DFT-HSE06 run on magnesium bismuth oxide MgBiO3 (R-3, no. 148), biaxial ε∥ = +2%, (10-10) plane finished: calculated band gap Eg = 1.8 eV
DFT-r2SCAN run on SrMg2Bi2 (I4/mmm) finished: lowest q = 0 optical phonon frequency ν_opt (minus sign if imaginary) = 47.98 cm^-1
GFN1-xTB (tight binding) run on tungsten molybdenum sulfide W2MoS6 (Cm, no. 8), biaxial ε∥ = +2.4%, (001) plane (remark: doubtful: it relaxed to a cell whose proportions differ from the given one's by over 8%) finished: lowest q = 0 optical phonon frequency ν_opt (minus sign if imaginary) = 91.79 cm^-1
DFT-HSE06 run on dimolybdenum nitride (P63/mmc, no. 194) finished: formation energy per atom = -0.3 eV per atom; vs measured: Mo2N (I41/amd): formation enthalpy = -81.9 kJ/mol, or -0.283 eV per atom (at 298 K, by combustion calorimetry)
DFT-r2SCAN run on 2H-ScCuO2 (P63/mmc), -1% uniaxial strain along [0001] finished: lowest q = 0 optical phonon frequency ν_opt (minus sign if imaginary) = 46.91 cm^-1, relative permittivity εr (electronic contribution, averaged over directions) = 5.508, polarization-averaged long-wavelength refractive index = 2.347, Δn (ne − no) = -0.196
rVV10 run on aluminum tin telluride AlSnTe3 (P-31m, no. 162) finished: calculated minimum direct energy gap = 0.419 eV
DFT-HSE06 run on indium gallium aluminum antimonide InGaAl2Sb4 (Cm, no. 8) finished: calculated minimum direct energy gap = 1.037 eV, hole conductivity effective mass (directional harmonic mean) = 0.162 m0, Hill shear modulus = 30.60 GPa, E_VRH = 76.78 GPa, VRH Poisson's ratio = 0.254, empirically estimated Vickers hardness = 4.621 GPa
TM run on intermetallic ScPd2Zn3 (P6/mmm, no. 191) finished: mean density of states in a window of roughly ±0.2 eV centred on EF = 0.577 states/eV per atom
DFT-r2SCAN run on rhombohedral BaBiO3 (R-3), +2.25% biaxial strain in the (11-20) plane (remark: doubtful: the cells may differ in a second way, such as a distortion that only some of them made, so their differences needn't come from the stated change) finished: lowest q = 0 optical phonon frequency ν_opt (minus sign if imaginary) = 50.68 cm^-1
HSE06+D3(BJ) run on In3Ga3S3Te2Se (P31m, no. 157) finished: hole conductivity effective mass (directional harmonic mean) = 0.362 m0, mixing enthalpy with respect to P3m1 InGaSSe and P3m1 InGaSTe = -0.627 meV per atom
DFT (LDA) run on Ti2NbN3 (I4/mmm) finished: mean atomic volume = 10 Å³ per atom
DFT (LDA) run on Na2BiOF5 (I4mm, no. 107) (remark: doubtful: it includes the strain energy of another functional's geometry) finished: formation energy per atom = -2.1 eV per atom